## M'-YTaO4 (P2/c), -0.8% biaxial strain in the (001) plane
DFT (PBE) results
average electron effective mass: 1.83 mₑ

## barium lead tin oxide Ba2PbSn3O9 (No. 123), at p = 5 GPa
DFT (PBE) results
remark: doubtful
directionally averaged hole effective mass (harmonic mean): 1.469 mₑ

## SrMnSi2 (I4/mmm), at 4 GPa
DFT (PBE) results
lattice parameter a: 3.751 Å
c lattice constant: 22.80 Å
mass per unit volume: 4.114 g/cm³
average nearest-neighbour interatomic distance: 2.611 Å

## NiAgAl2 intermetallic (No. 160), ε_biax = +1.5% in the (0001) plane
PW91 results
calculated band gap Eg: 0.00 eV

## zirconium chromium niobium nitride ZrCrNbN3 (No. 44), at p = 16 GPa
DFT (PBE) results
net magnetization: 0.36 μB per atom

## Al2B2N3P (No. 156)
r²SCAN+D3(BJ) results
lattice parameter a: 2.656 Å
c lattice constant: 15.14 Å
mass per unit volume: 2.667 g/cm³
average nearest-neighbour interatomic distance: 1.855 Å

## ordered GaP0.625As0.375 (No. 6)
revPBE results
average electron effective mass: 0.07 mₑ

## lanthanum scandium oxide LaScO3 (No. 156)
HSE06 hybrid DFT results
calculated direct band gap: 5.418 eV
lab value: LaScO3 (Pnma): band gap 6.0 eV (onset of optical conductivity)